Computed values

With DFT-LDA, we obtain for TaAu₂ in I4/mmm an atomic volume of 16.7 Å³ per atom.

Calculations on BaLaCu₄ in P6/mmm with r2SCAN meta-GGA yield an atomic volume of 22.6 Å³ per atom.

With DFT (PBEsol), we obtain for Ta₃NbCo₂ in Fmm2 an atomic volume of 15.1 Å³ per atom.

Calculations on Zr₂N₂Se in C2/m with r2SCAN meta-GGA yield an atomic volume of 15.4 Å³ per atom.

With vdW-DF3-opt1, we obtain for Co₂PtPdSi₂ in P4mm an atomic volume of 12.5 Å³ per atom.

Calculations on rock-salt calcium oxide with BLYP+D3 yield an atomic volume of 13.8 Å³ per atom. When it is measured, the volume is 13.97 Å³/atom (293 K, diffraction).

With r2SCAN+D3(BJ), we obtain for GaSeI in P2₁/m an atomic volume of 32.4 Å³ per atom.

Calculations on CoPdSi in F-43m with DFT-LDA yield an atomic volume of 13.1 Å³ per atom.

With DFT (PBEsol), we obtain for ScGeTe in P4/nmm an atomic volume of 21.3 Å³ per atom.

With r2SCAN meta-GGA, we obtain for In5AlP4As2 in P3m1 an atomic volume of 26.0 Å³ per atom.

With r2SCAN meta-GGA, we obtain for FeGaPb in F-43m (remark: not the ground state) an atomic volume of 20.5 Å³ per atom.

Calculations on AgAlSnS₄ in I-4 ((001)-plane biaxial strain: -0.8%) with DFT (PBEsol) yield an atomic volume of 23.0 Å³ per atom.

With MS-PBEl, we obtain for Cs3Au2I in P4/mmm an atomic volume of 48.0 Å³ per atom.

With r2SCAN+SOC, we obtain for Li₂PtAl in F-43m an atomic volume of 13.5 Å³ per atom. In the lab, Li2PtAl (F-43m) shows a volume of 13.47 Å³/atom (diffraction).

Calculations on MgPb₂SnS₄ in C2/m (pressurized to 3 GPa) with HSE06 hybrid DFT yield an atomic volume of 22.8 Å³ per atom.

With r2SCAN meta-GGA, we obtain for TiNb₂Pt in Ama2 an atomic volume of 16.8 Å³ per atom.

With r2SCAN meta-GGA, we obtain for zinc-blende beryllium sulfide in F-43m ((001)-plane biaxial strain: -3%) an atomic volume of 13.9 Å³ per atom.

Calculations on HfPdCoSi₂ in I-4m2 with HSE06 hybrid DFT yield an atomic volume of 14.2 Å³ per atom.

With DFT-LDA, we obtain for B₄P₃N in Imm2 ((010)-plane biaxial strain: +2%) an atomic volume of 14.6 Å³ per atom.

Calculations on GeSn₉ in R3m ((0001)-plane biaxial strain: -1.5%) with HSE06 hybrid DFT yield an atomic volume of 33.2 Å³ per atom.

Calculations on Ti₃TaNb₂W₃Al₃ in Imm2 with HSE06 hybrid DFT yield an atomic volume of 16.3 Å³ per atom.

With HSE06 hybrid DFT, we obtain for BaZrV2O8 in P-3m1 an atomic volume of 16.7 Å³ per atom.

Calculations on SrAg2SiS3Se in P1 with PET-MAD-S 1.6 (machine-learned potential) yield an atomic volume of 22.7 Å³ per atom.

With HSE06 hybrid DFT, we obtain for Co4Ni in I4/m (remark: doubtful: the cell isn't fully relaxed) an atomic volume of 11.5 Å³ per atom.

With HSE06 hybrid DFT, we obtain for ZnYSn₂ in P4/mmm an atomic volume of 23.2 Å³ per atom.

With SOGGA, we obtain for CaMgScIn in F-43m an atomic volume of 24.5 Å³ per atom.

With PET-OMat-S (machine-learned potential), we obtain for ZnAl6SnN8 in P-42m an atomic volume of 11.4 Å³ per atom.

Calculations on InAl4P2Sb3 in R3m with DFT (PBEsol) yield an atomic volume of 26.4 Å³ per atom.

With DFT (PBEsol), we obtain for K₂NaSbO₄ in I-4 an atomic volume of 18.3 Å³ per atom.

Calculations on indium antimonide (InSb) in P4₂/mnm with DFT (PBEsol) yield an atomic volume of 36.7 Å³ per atom. Measurements on InSb (F-43m) find a volume of 34.12 Å³/atom (diffraction).

Calculations on CdZn₇Se₂Te₆ in Pmm2 with DFT (PBEsol) yield an atomic volume of 27.2 Å³ per atom.

Calculations on CsCl-type rhodium aluminide ((111)-plane biaxial strain: +2%) with r2SCAN meta-GGA yield an atomic volume of 13.6 Å³ per atom.